{"compound": "ScZr5N6", "space_group": "C2/m", "system": "(010)-oriented surface, 9.6 Å slab", "method": "DFT (LDA)", "remark": "doubtful: it includes the strain energy of another functional's geometry", "γ_surf [J/m^2]": 3.2}
{"compound": "Pt7Ge", "space_group": "Fm-3m", "system": "neutral Pt monovacancy (V_{Pt}) (next to 2 Ge and 10 Pt), 32-site supercell", "method": "DFT (r2SCAN)", "mean density of states in a window of roughly ±0.4 eV centred on E_F [states/eV per atom]": 0.878}
{"compound": "Zr2SeS", "space_group": "Imma", "method": "DFT (PBEsol)", "mean density of states in a window of roughly ±0.4 eV centred on E_F [states/eV per atom]": 0.615}
{"compound": "Sr2AgBi", "space_group": "Fm-3m", "system": "(110) surface, 11.2 Å film", "method": "DFT (r2SCAN)", "electron affinity χ [eV]": 2.8}
{"compound": "1T-tin diselenide", "space_group": "P-3m1", "method": "r2SCAN+D3(BJ)", "unit-cell parameter a [Å]": 3.824, "unit cell dimension c [Å]": 6.230, "experiment": "a = 3.81, c = 6.133 Å (hexagonal layered, powder X-ray diffraction)"}
{"compound": "BaPt2Sb2", "space_group": "C2/m", "system": "(110)-oriented surface, 9.5 Å slab", "method": "DFT (PBEsol)", "calculated band gap E_g [eV]": 0.0, "experiment": "bulk BaPt2Sb2 (monoclinic variant of CaBe2Ge2 type, C2/m): band gap = 0 eV (a metal, no gap)"}
{"compound": "WIr2Al", "system": "(110) thin film, ~10 Å thick, outermost Al replaced by Ni", "method": "DFT (r2SCAN)", "work function [eV]": 5.0}
{"compound": "MnB2GeO6", "space_group": "R-3", "method": "DFT (r2SCAN)", "highest spin moment of any atom [μB]": 4.469}
{"compound": "Ba3LaSn2O9", "space_group": "P-3m1", "system": "neutral O monovacancy (V_{O}) (6-fold site), 30-site supercell", "method": "DFT (r2SCAN)", "mean outward NN displacement Δr around the defect [Å]": 0.127, "maximum host-atom displacement [Å]": 0.493}
{"compound": "Mg5Au3", "space_group": "P6_3/mcm", "method": "DFT (r2SCAN)", "unit-cell parameter a [Å]": 7.931, "unit cell dimension c [Å]": 5.637}
{"compound": "Be2Hf", "space_group": "P6/mmm", "system": "(11-20) surface, 7.5 Å film", "method": "PET-OMAD-S (machine-learned potential)", "γ_surf [J/m^2]": 2.4}
{"compound": "La2Fe2P2N", "space_group": "C2/m", "method": "DFT (PBEsol)", "lowest optical phonon frequency at Γ (imaginary shown as negative) [cm⁻¹]": 104.2}
{"compound": "OsFeP2", "space_group": "Pmc2_1", "method": "SevenNet-0 (machine-learned potential)", "remark": "doubtful: it relaxed to a cell whose proportions differ from the given one's by over 8%", "elastic Debye temperature θ_D [K]": 351.7}
{"compound": "Co2Fe", "space_group": "I4/mcm", "system": "(101)-oriented surface, 8.6 Å slab", "method": "MACE-MPA-0 (machine-learned potential)", "γ_surf [J/m^2]": 1.6}
{"compound": "rock-salt sodium hydride", "system": "neutral Na monovacancy (V_{Na}), 54-atom simulation cell, H-rich chemical potentials", "method": "DFT (LDA)", "remark": "doubtful: it includes the strain energy of another functional's geometry", "formation energy E_f [eV]": 2.6}
{"compound": "AuCrTe2", "space_group": "R-3m", "method": "DFT (PBEsol)", "enthalpy of formation [eV per atom]": 0.0}
{"compound": "Pt9CuSn2", "space_group": "P4/mmm", "system": "Ga atom occupying a Pt lattice site (Ga_{Pt}) (site 4 of 4), site fraction 1/18", "method": "hybrid DFT (HSE06)", "mean density of states in a window of roughly ±0.4 eV centred on E_F [states/eV per atom]": 0.393}
{"compound": "Nb5Mo5Si6", "space_group": "P1", "system": "neutral N in an interstitial position (N_{i}), 32-atom cell, μ_i = μ_i(pure element)", "method": "PET-OMAD-S (machine-learned potential)", "formation energy E_f [eV]": 0.2}
{"compound": "hafnium titanate", "space_group": "Pnc2", "system": "Pd atom occupying a Ti lattice site (Pd_{Ti}), site fraction 1/4", "method": "GW (G₀W₀@HSE06)", "calculated widest gap in the density of states around E_F [eV]": 3.540, "calculated HOMO-LUMO gap [eV]": 3.540, "experiment": "HfTiO4 (orthorhombic, Pbcn): optical gap = 3.42 eV (film, annealed, indirect allowed transition, XPS Hf:Ti 0.38:0.62, optical absorption)"}
{"compound": "RaIrPtSe6", "space_group": "P312", "method": "DFT (r2SCAN)", "mean density of states in a window of roughly ±0.4 eV centred on E_F [states/eV per atom]": 0.755}
{"compound": "IrCoNi2Al4", "space_group": "I4mm", "method": "DFT (LDA)", "mean density of states in a window of roughly ±0.4 eV centred on E_F [states/eV per atom]": 0.496}
{"compound": "Sr2MgRh4As3", "space_group": "C222", "system": "Ag substituting for Rh (site 2 of 3), 1 in 12", "method": "hybrid DFT (HSE06)", "remark": "doubtful: it includes the strain energy of another functional's geometry", "energy of substitution [eV]": 1.8}
{"compound": "La3Al2Sn2", "space_group": "Immm", "system": "(100)-oriented surface, 8.8 Å slab", "method": "hybrid DFT (HSE06)", "work function [eV]": 3.6}
{"compound": "YNiSn", "space_group": "P31m", "method": "OFR2", "mean density of states in a window of roughly ±0.4 eV centred on E_F [states/eV per atom]": 0.451}
{"compound": "MgZr2Mo", "space_group": "P4/mmm", "system": "(110) surface, 7.2 Å film", "method": "mBEEF", "mean density of states in a window of roughly ±0.2 eV centred on E_F [states/eV per atom]": 1.123}
{"compound": "Hf2ZrIrAu2Al3", "space_group": "Amm2", "method": "r2SCAN+SOC", "atomic volume [Å3/atom]": 18}
{"compound": "LaCu2Al3", "space_group": "P6/mmm", "system": "neutral La monovacancy (V_{La}), 72-site supercell", "method": "SOGGA", "mean density of states in a window of roughly ±0.4 eV centred on E_F [states/eV per atom]": 0.334}
{"compound": "MnRuNiAl", "space_group": "F-43m", "system": "neutral Ni monovacancy (V_{Ni}), 32-atom cell, μ_i = μ_i(pure element)", "method": "r2SCAN+rVV10", "formation energy E_f [eV]": 2.5}
{"compound": "RbSrCl3", "space_group": "Pnma", "system": "(001)-oriented surface, 7.6 Å slab", "method": "r2SCAN+SOC", "ionization potential (IP) [eV]": 6.9}
{"compound": "BeZnS2", "space_group": "P-4m2", "system": "Te atom occupying a S lattice site (Te_{S}), site fraction 1/16", "method": "DFT (r2SCAN)", "unit-cell parameter a [Å]": 3.643, "unit cell dimension c [Å]": 5.236, "average bond length at the dopant site (4 nearest neighbors) [Å]": 2.461, "ΔV_atom/V_atom [%]": 2.836}
{"compound": "Mn2Ga2Sn", "space_group": "P-3m1", "system": "(0001)-oriented surface, 9.9 Å slab", "method": "DFT (PBEsol)", "total magnetic moment per atom [Bohr magnetons per atom]": 1.0}
{"compound": "zircon-type yttrium chromate(V)", "system": "(110)-oriented surface, 5.0 Å slab", "method": "DFT (PBEsol)", "total magnetic moment per atom [Bohr magnetons per atom]": 0.2}